* CdZnS2 in R3m, #160, -2.4% uniaxial strain along [0001]: AM05 computed bandgap energy 1.64 eV
* YAsO2S in P3m1, #156: RS-DDH computed bandgap energy 3.08 eV
* MgZnO2 in P4/mmm, #123, at 10 GPa: DFT (r2SCAN) computed bandgap energy 2.58 eV; vs measured: Mg0.5Zn0.5O (alloy): band gap 4.5 eV (film)
* MgK2ZnH2F4 in I4/mmm, #139: B3LYP computed bandgap energy 6.87 eV
* Hg2Zn2TeS3 in Cm: TPSSh computed bandgap energy 0.28 eV
* KNa2Sb in Fm-3m, #225, -1.6% biaxial strain in the (001) plane: HSE06@PBE computed bandgap energy 1.51 eV; vs measured: KNa2Sb (cubic, Fm-3m): band gap 1.0 eV (p-type photocathode)
* Al3GaInN5 in Imm2, on the lattice of Sc3GaInN5: HSEsol+SOC computed bandgap energy 1.97 eV
* MgCuGa in I4mm, #107, on the lattice of MgPdGa: DFT (PBEsol) computed bandgap energy 0.00 eV
* SrAgBi in I41md, #109: r2SCAN+D3(BJ) computed bandgap energy 0.00 eV
* HfNbTa2C4 in P2/m: PBEsol+DMFT computed bandgap energy 0.00 eV
* Mo2N in Pnnm, #58: r2SCAN+SOC computed bandgap energy 0.00 eV; vs measured: Mo2N (phase not stated): band gap 0 eV (a metal, no gap)
* CdBr2 in Fm-3m: hybrid DFT (HSE06) computed bandgap energy 1.39 eV; vs measured: CdBr2 (R-3m): band gap 4.5 eV
* orthorhombic CuGeO3 in Pmma, #51, -1% uniaxial strain along [010]: rVV10 (remark: not the ground state; doubtful: the gap is so narrow that the bands may be crossed or inverted) computed bandgap energy 0.08 eV; vs measured: unstrained CuGeO3 (Pmma): optical gap 3.5 eV (roughly, at an unstated temperature, from the absorption edge)
* α-HgS: r2SCAN+D3(BJ) computed bandgap energy 1.73 eV; vs measured: band gap 2.1 eV (red HgS)
* BaMg2As2O8 in R-3, #148: DD-r2SCANH computed bandgap energy 7.71 eV
* MgPb4Se5 in Immm, #71: PBE0 computed bandgap energy 1.41 eV